First-principles data

At the r2SCAN+U with the gap of HSE06, with independent particles level, triclinic Li₂Mn₃B₃O₉ (space group P-1) shows a film's extinction coefficient k at 193 nm of 0.23 and a film's refractive index n at 193 nm of 1.96.

At the r2SCAN, from the optical spectrum level, TaNiB (space group Cmcm) shows a plasma energy of the free electrons of 3.63 eV.

At the r2SCAN+rVV10 level, monoclinic La₅N₄H (space group C2/m) shows a computed band gap of 0.00 eV.

According to r2SCAN+rVV10, calibrated, wurtz-stannite SnCdLi₂S₄ has an isomer shift of ¹¹⁹Sn of 1.26 mm/s.

At the DFT-r2SCAN level, cubic InIrSc₂ (space group Fm-3m) shows a resistivity at 300 K of a square wire 8 nm wide in r2SCAN of 59.4 μΩ cm.

At the DFT-r2SCAN level, tetragonal IrU₂C₂ (space group I4/mmm) shows a computed band gap of 0.00 eV.

According to DFT-r2SCAN, low-temperature tetragonal (LTT) NiNd₂O₄ (100) (remark: may be polar) has a surface energy of 2.06 J/m².

According to r2SCAN+rVV10, monoclinic LaCN₂Cl (space group P2₁/m) has a formation energy of -1.53 eV per atom.

According to DFT-r2SCAN, monoclinic Bi₂Se₃O₉ (space group P2₁/c) has a volume of 15.6 Å³ per atom. Experimentally, Bi2Se3O9 (P21/c) has a volume of 15.25 Å³/atom (293 K, diffraction).

At the DFT-r2SCAN level, Ca11Fe2N10 (space group Cm) shows a shear modulus of 30 GPa and a Young's modulus of 78 GPa.

At the DFT-r2SCAN level, orthorhombic AlZn₂Zr₂ (space group Cmmm) shows a root-mean-square Fermi velocity of 3.97 10⁵ m/s, a plasma frequency along a of 2.74 eV, a plasma frequency along b of 2.83 eV and a plasma frequency along c of 3.77 eV.

According to Meep, on r2SCAN, hexagonal MnHfGe (space group P-62m) has a wire-grid extinction ratio at 365 nm of 29.3 dB and a wire-grid transmittance at 365 nm of 65 %.

According to DFT-r2SCAN, tetragonal CoTi₅Sb₂ (space group I4/mcm) has a shear modulus of 57 GPa and a Young's modulus of 148 GPa.

At the r2SCAN+DMFT at 600 K with a fixed double counting, paramagnetic, with an assumed rate for phonons level, eta-Co₃W₃N (remark: with mostly assumed scattering) shows a resistivity at 600 K by DMFT of 66 μΩ cm and a paramagnet's Seebeck coefficient at 600 K by DMFT of -1 μV/K.

According to r2SCAN+U, Ba3Fe2TeO9 (space group P63/mmc) has a bulk modulus of 128 GPa.

According to DFT-r2SCAN, X1-Lu₂SiO₅ has a lattice thermal conductivity in its best direction at 300 K by the Boltzmann equation in r2SCAN of 4.35 W/(m K).

According to DFT-r2SCAN, orthorhombic AlAg₂Ca (space group Pnma) has a volume of 21.1 Å³ per atom.

At the DFT-r2SCAN level, MnP-type ZrTe shows a formation energy of -1.01 eV per atom.

According to r2SCAN+rVV10, tetragonal BiTl₂Ca (space group P4/mmm) has a shear modulus of 15 GPa and a Young's modulus of 41 GPa.

At the DFT-r2SCAN level, ZnIn2SnP4 (space group I-42m) shows a lattice thermal conductivity along a at 300 K by the Boltzmann equation in r2SCAN of 38.14 W/(m K), a lattice thermal conductivity along b at 300 K by the Boltzmann equation in r2SCAN of 38.14 W/(m K), a lattice thermal conductivity along c at 300 K by the Boltzmann equation in r2SCAN of 38.65 W/(m K), a free path beyond which half of the heat is carried at 300 K by the Boltzmann equation in r2SCAN of 436.6 nm, a mean lattice thermal conductivity with one isotope of each element at 300 K by the Boltzmann equation in r2SCAN of 40.74 W/(m K) and a share of the heat-carrying phonons' scattering that is by four-phonon collisions at 300 K by the Boltzmann equation in r2SCAN of 19.6 %.

According to r2SCAN+rVV10, orthorhombic Mg₂GeS₄ (space group Pnma) has a density of 2.91 g/cm³, an energy above competing phases of -39 meV/atom and a cohesive energy of 4.04 eV/atom.

At the DFT-HSE06 level, orthorhombic Ta₂SbO₆F (space group Imma) shows a computed band gap of 3.34 eV.

According to MPB, on r2SCAN with the gap of HSE06, orthorhombic Sb₂Te₃ (space group Pnma) (remark: the shortest wavelength that was tried) has a shortest wavelength at which a waveguide's dispersion is anomalous of 2198 nm.

At the DFT-r2SCAN level, the (10-12) surface of Hf2ZrN (space group P63/mmc) shows a work function of 3.89 eV.

According to DFT-r2SCAN, CrB-type VB (space group Cmcm) has a formation energy of -0.92 eV per atom. When it is measured, the formation enthalpy is -138.49 kJ/mol (298 K).

At the DFT-r2SCAN level, monoclinic IrSc₃C₄ (010) (space group C2/m) shows a surface energy of 1.99 J/m².

At the an index that was given by hand level, SrLa5Bi6 (space group C2/m) (gap: HSE06) (remark: with an index that was given by hand) shows a mask's difference in best focus between two pitches of 6.2 nm, a thickness for an optical density of 3 at 193 nm of 47 nm, a contrast of the mask's dense lines of 95.4 %, a film's refractive index n at 193 nm of 2.00 and a film's extinction coefficient k at 193 nm of 2.23.

At the PET-MAD, anharmonic (SCPH), on a structure that the potential relaxed and DFT didn't level, tetragonal In₂AgAsTe₂ (space group I-4m2) (temperature: 300) shows a lowest static frequency in the superlattice at 300 K by SCPH in a learned potential of 15 cm⁻¹, a static frequency of the softest mode that doubles the cell at 300 K by SCPH in a learned potential of 23 cm⁻¹, an anharmonicity σ, with zero-point motion, at 300 K by SCPH in a learned potential of 0.26, a vibrational free energy at 300 K by SCPH in a learned potential of -58.4 meV per atom, a temperature from which it is stable by SCPH in a learned potential of 0.0 K and an anharmonicity σ, without zero-point motion, at 300 K by SCPH in a learned potential of 0.26.

At the r2SCAN+rVV10 level, monoclinic BiCaO₃ (10-2) (space group P2₁/c) shows a surface energy of 0.97 J/m².

At the DFT-r2SCAN level, monoclinic RuNi₃Si₂ (112) (space group P2₁/m) (spin polarization neglected) shows a surface energy of 2.15 J/m².

According to DFT-r2SCAN, orthorhombic Ti₂AlO₅ (023) (space group Cmcm) has a work function of 3.60 eV.

At the HSE06+D3 level, HfSnTe4 (space group Cmc21) shows a computed band gap of 0.44 eV.